Simulation summary

Compound; Space group; System; experiment; Functional; Remark; Result
wurtzite SiC; -; -; refractive index 2.6686 (2H, at 500 nm); r²SCAN; -; "lowest photon energy hν with α ≥ 10 μm⁻¹ 5.305 eV; reflectance (589 nm) 20.32 %; index of refraction at 589 nm 2.642; Im(ñ) at 589 nm 0.000; index of refraction at 193 nm 4.324; Im(ñ) at 193 nm 1.406"
Hf4NbCN4; R3m; neutral vacancy on the hafnium sublattice (site 4 of 4), 30-site supercell; -; HSE; -; mean density of states in a window of roughly ±0.4 eV centred on EF 0.225 states/eV per atom
cubic quadruple perovskite LaMn7O12; -; neutral vacancy on the oxygen sublattice, 40-atom cell, μi = μi(pure element); -; HSE; doubtful: it includes the strain energy of another functional's geometry; E_form 2.33 eV
LaO; -; (110) surface slab, ca. 10 Å thick; -; HSE; -; vacuum work function 2.35 eV
RuCo4Ga3; P4/mmm; -; -; GGA-PBEsol; -; atomic volume 11.5 Å^3/atom
SrB2PtO6; R-3; germanium at the boron position, doped with 12.5% germanium; -; HSE; -; "net spin magnetization integrated over the cell 1 μ_B; largest atomic spin magnetic moment 0.645 μ_B"
Rh3InPbS2; R-3m; neutral rhodium-on-sulfur antisite defect, 28-atom cell, μi = μi(pure element); -; r²SCAN; -; E_form 2.87 eV
PrAgSb2; P4/nmm; (101) surface, 8.0 Å film; -; GGA-PBEsol; -; net spin moment 0.54 μ_B/atom
LaCo2Zn5; Immm; neutral Zn interstitial, 32-atom cell; -; r²SCAN; -; maximum change in position of a host atom 2.458 angstrom
TaNb2W2Si10; Fmmm; (010)-oriented surface, slab thickness = 8.0 Å; -; rMGGAC; -; mean density of states in a window of roughly ±0.2 eV centred on EF 0.464 states/eV per atom
SnSb2Te4; R-3m; hafnium at the antimony position, 1/8 substitution; -; vdW-DF-C09; -; "computed maximum gap around the Fermi energy 0.569 eV; computed HOMO-LUMO gap 0.000 eV"
HgZn3S4; P-43m; indium at the mercury position, 1/4 substitution; -; DFT-LDA; doubtful: it includes the strain energy of another functional's geometry; substitution energy E_sub 0.35 eV
AlB2-type ScB2; P6/mmm; Ba substituting for Sc, 1 in 8; -; HSE; -; mean density of states in a window of roughly ±0.4 eV centred on EF 0.227 states/eV per atom
BaMgSi; Pnma; -; BaMgSi (P4/nmm): volume 27.88 Å³/atom (diffraction); rMS-RPBEl; -; atomic volume 28.4 Å^3/atom
Li2CdSiTeSe3; Cm; -; -; GGA-PBEsol; -; effective mass of electrons 0.18 m0
CuFe2S3; Pnma; arsenic at the sulfur position (next to 2 Cu and 2 Fe), 1/12 substitution; -; optB88-vdW; doubtful: the run may have ended in a false, metastable or unconverged electronic or spin state; mean density of states in a window of roughly ±0.4 eV centred on EF 0.705 states/eV per atom
NbFe4B2; Cmmm; -; -; GGA-PBEsol; -; lowest optical phonon frequency at Γ (imaginary shown as negative) 146.2 cm⁻¹
KNaTa2S6; Cm; -; -; GGA-PBEsol; -; atomic volume 22.2 Å^3/atom
A15 Nb3Al; Pm-3n; -; -; DFT-LDA; -; mean density of states in a window of roughly ±0.4 eV centred on EF 1.282 states/eV per atom
ScRhPt2; P4/mmm; hafnium at the scandium position, 1/8 substitution; -; GGA-PBEsol; -; mean density of states in a window of roughly ±0.4 eV centred on EF 0.758 states/eV per atom
SrPd4In; F-43m; -; -; HSEsol; -; K0 115 GPa
AuInBi; P3m1; -; -; MACE-MPA-0 (machine-learned potential); -; atomic volume 27.3 Å^3/atom
RbLi2AcBi2; P-3m1; (11-20)-oriented surface, slab thickness = 4.9 Å; -; HSE; -; computed minimum vertical band gap 1.150 eV
Mg4La4N4SO3; Cm; -; -; HSE; -; computed E_gap 1.87 eV